Computed values

Calculations on AlAs<sub>3</sub>In<sub>2</sub> (space group P3m1) with PBE yield a calculated minimum direct band gap of 0.226 eV.

With PBEsol, we obtain for ordered Ga<sub>0.5</sub>Al<sub>0.5</sub>P (space group P-4m2) (uniaxially strained by +1.5% along [001]) a static k value of 11.7.

With PBE, we obtain for La2NiIn5Ga5 (space group I-4m2) a V/N of 23.8 Å^3/atom.

With PBEsol, we obtain for MgCd2ZnTe4 (space group Cm) a formation energy of -0.48 eV atom⁻¹.

With r2SCAN, we obtain for InGaAlAs3 (space group Cm) a harmonic mean of the directional hole effective masses of 0.155 m₀.

With HSE06@PBE, we obtain for Sn2AsF (space group Pmn21) (remark: doubtful: the step to a band edge, which was taken from another method's bands, may not hold here) a calculated minimum direct band gap of 1.153 eV.

Calculations on Cr<sub>2</sub>MgO<sub>4</sub> (space group I4<sub>1</sub>/amd) with PET-OMat-S (machine-learned potential) (remark: doubtful) yield a V/N of 10.9 Å^3/atom. As measured, it has a volume of 10.31 Å³/atom (diffraction).

Calculations on GeO<sub>8</sub>SiZr<sub>2</sub> (space group I-4) (uniaxially strained by -2.4% along [001]) with PBEsol yield a V/N of 10.0 Å^3/atom.

Calculations on CoFe (space group R-3m) with PW91 yield a density of states within about 0.2 eV of the Fermi energy of 1.105 states/eV per atom, a mean Fermi speed of 2.873 10⁵ m/s, a degree of spin polarisation around E<sub>F</sub> of -58.96 % and a largest atomic spin magnetic moment of 2.509 μ_B. Experimentally, Fe0.5Co0.5 (alloy) has an ordered moment of 2.9 μB (for Fe, neutron diffraction).

Calculations on CHfNTi (space group R3m) ([11-20] axis strained by +1%, remaining dimensions unchanged) with PBE yield a mean nearest-neighbour distance of 2.207 Å, a shortest Hf–neighbor distance in the first coordination shell of 2.255 Å and a longest center-to-vertex distance in the Hf coordination polyhedron of 2.269 Å.

With PBEsol, we obtain for Ga2AlP3 (space group P3m1) (+2% biaxial strain in the (0001) plane) a calculated minimum direct band gap of 1.444 eV.

With PBE, we obtain for RuSi (space group Fm-3m) a total-energy difference E − E_P213 of 651.5 meV per atom.

Calculations on O<sub>4</sub>TiV (space group I-4m2) (+1.5% (001) biaxial strain) with LDA yield a lattice constant a of 3.777 Å, a lattice parameter c of 9.011 Å, a density ρ of 4.206 g/cm3, a mean nearest-neighbour distance of 1.904 Å, a shortest Ti–neighbor distance in the first coordination shell of 1.922 Å and a longest center-to-vertex distance in the Ti coordination polyhedron of 1.974 Å.

Calculations on Ni<sub>3</sub>Si (space group Pm-3m) (at p = 10 GPa) with PBEsol yield a V/N of 10.0 Å^3/atom.

Calculations on chalcopyrite CuAlSe2 (space group I-42d) with HSE06 yield a calculated minimum direct band gap of 1.946 eV. Experiment gives it a band gap of 2.67 eV (chalcopyrite, 298 K).

Calculations on Al<sub>4</sub>AsN<sub>3</sub> (space group P-43m) with PBE (remark: doubtful) yield a theoretical Vickers hardness (H<sub>v</sub>, empirical model) of 10.01 GPa, a longitudinal sound velocity v<sub>l</sub> (polycrystalline) of 8.070 km/s, a transverse wave speed c<sub>T</sub> in a polycrystalline solid of 4.346 km/s and a θ<sub>D</sub> from the mean sound velocity of 609.6 K.

With PBEsol, we obtain for Al<sub>2</sub>O<sub>6</sub>PbZr (space group R32) an electron effective mass m* of 1.34 m₀.

Calculations on SeZn (space group P3m1) with revPBE yield a harmonic mean of the directional hole effective masses of 0.253 m₀. Measurements on SeZn (zincblende, F-43m) find a hole mass of 0.6 m_e (300 K).

Calculations on a two-dimensional structure of As (biaxially strained in plane by +2%) with LDA yield a calculated VBM–CBM gap of 0.00 eV.

Calculations on Na2TaNbO6 (space group R3) with PBE (remark: without LO-TO splitting) yield an ω<sub>max</sub>(Γ) of 899 1/cm.

Calculations on AlFe<sub>2</sub>Si (space group Fm-3m) with PBE yield a calculated VBM–CBM gap of 0.00 eV.

With PBE, we obtain for Mn<sub>3</sub>Sb<sub>2</sub>Ta<sub>3</sub> (space group Pmm2) (+1.2% (010) biaxial strain) a lattice constant a of 5.136 Å, a lattice parameter b of 5.171 Å, a lattice parameter c of 5.105 Å, a density ρ of 11.65 g/cm3, a mean nearest-neighbour distance of 2.621 Å and a shortest Sb–neighbor distance in the first coordination shell of 2.776 Å.

Calculations on CaHfO<sub>8</sub>Ta<sub>2</sub> (space group P2) (uniaxially strained by -2.4% along [001]) with HSE06@PBE yield a calculated VBM–CBM gap of 5.99 eV.

With TPSS, we obtain for ordered In<sub>0.75</sub>Ga<sub>0.25</sub>Sb (space group P3m1) (+4.5% (0001) biaxial strain) (remark: doubtful) a density of states within about 0.2 eV of the Fermi energy of 0.059 states/eV per atom.